We ran r²SCAN on Ta2CoAgCu4 (space group P21/m) ((2,2) superlattice) and found that its mean atomic volume is 14 Å3/atom.

When BaNiPdGa (space group P2/m) ((1,1) superlattice) is calculated with GGA-PBEsol, the mean atomic volume is 22 Å3/atom.

When antiperovskite Sr3SnO (space group Pm-3m) is calculated with SevenNet-0 (machine-learned potential), the mean atomic volume is 28 Å3/atom.

As measured, TaS2 (Fmm2) has a volume of 35.06 Å³/atom (diffraction). When TaS2 (space group R-3m) is calculated with r2SCAN+D3(BJ), the mean atomic volume is 20 Å3/atom.

We ran MACE-MPA-0 (machine-learned potential) on TlRbLi2TeSe (space group Pm) (2 + 2 superlattice) and found that its mean atomic volume is 29 Å3/atom.

We ran PET-MAD-S 1.6 (machine-learned potential) on TaNbAu8Ag2 (space group P4/mmm) ((1,1) superlattice) and found that its mean atomic volume is 18 Å3/atom.

We ran PET-OMAD-S (machine-learned potential) on Y4CdPdAg2 (space group P4/nmm) (2 + 2 superlattice) and found that its mean atomic volume is 23 Å3/atom.

When TiCo2Al2 (space group R3m) is calculated with EAM (force field) (remark: doubtful: it relaxed to a cell whose proportions differ from the given one's by over 8%), the mean atomic volume is 15 Å3/atom.

When CoPdNi2 (space group R-3m) is calculated with SevenNet-l3i5 (machine-learned potential), the mean atomic volume is 12 Å3/atom.

When Pb3SnSe4 (space group C2/m) is calculated with r²SCAN, the mean atomic volume is 29 Å3/atom.

We ran PET-MAD-S 1.6 (machine-learned potential) on BaBiN3 (space group Pm-3m) and found that its mean atomic volume is 17 Å3/atom.

We ran r²SCAN on Fe2Pt3Ni (space group P4/mmm) and found that its mean atomic volume is 14 Å3/atom.

We ran r²SCAN on Nb6CoRh (space group P-4m2) ((2,2) superlattice) and found that its mean atomic volume is 17 Å3/atom.

We ran GGA-PBEsol on BaSrO8 (space group P2/m) ((2,2) superlattice) (remark: doubtful: the cells may differ in a second way, such as a distortion that only some of them made, so their differences needn't come from the stated change) and found that its mean atomic volume is 17 Å3/atom.

When CdSiN2 (space group I-42d) is calculated with r²SCAN, the mean atomic volume is 12 Å3/atom.

We ran GGA-PBEsol on TaVPd (space group P21/m) ((2,2) superlattice) and found that its mean atomic volume is 15 Å3/atom.

When MgYCuP2 (space group P3m1) is calculated with MS-B86bl, the mean atomic volume is 19 Å3/atom.

We ran GGA-PBEsol on ZrTiTa2V4Ge4 (space group Pmm2) ((1,1) superlattice) and found that its mean atomic volume is 15 Å3/atom.

When CaMgSbH (space group P-6m2) is calculated with GGA-PBEsol, the mean atomic volume is 20 Å3/atom.

We ran HSE06 on Zn4TeSSe2 (space group I-4) ((1,1) superlattice) and found that its mean atomic volume is 24 Å3/atom.

When HfZrCu2SnSiP2 (space group P-4m2) ((2,2) superlattice) is calculated with GGA-PBEsol, the mean atomic volume is 16 Å3/atom.

When PtAg3 (space group Pm-3m) is calculated with TM, the mean atomic volume is 16 Å3/atom.

When AlAs (F-43m) is measured, the volume is 22.67 Å³/atom (diffraction). We ran GFN1-xTB (tight binding) on NiAs-type AlAs (space group P63/mmc) (remark: doubtful: it relaxed to a cell whose proportions differ from the given one's by over 8%) and found that its mean atomic volume is 17 Å3/atom.

As measured, ZnO (P63mc) has a volume of 11.90 Å³/atom (293 K, diffraction). We ran PBEsol+D3(BJ) on rock-salt ZnO (space group Fm-3m) and found that its mean atomic volume is 10 Å3/atom.